{"formula": "stannite Cu2ZnSiTe4", "sg": "I-42m, no. 121", "case": "+2.4% biaxial strain in the (001) plane", "xc": "HSE06", "calculated min. direct gap [eV]": 0.989, "experiment": "unstrained Cu2ZnSiTe4 (tetragonal, I-42m): band gap 1.47 eV"}
{"formula": "CClN", "sg": "Pmmn, no. 59", "case": "on the lattice of CBrN", "xc": "GW (G₀W₀@r²SCAN)", "calculated min. direct gap [eV]": 9.937}
{"formula": "KHBr2", "sg": "I4/mcm, no. 140", "xc": "GW (G₀W₀@r²SCAN)", "calculated min. direct gap [eV]": 6.963}
{"formula": "YAG (Y3Al5O12)", "sg": "Ia-3d", "xc": "LDA", "calculated min. direct gap [eV]": 4.340, "experiment": "optical gap 6.5 eV (295 K, absorption onset)"}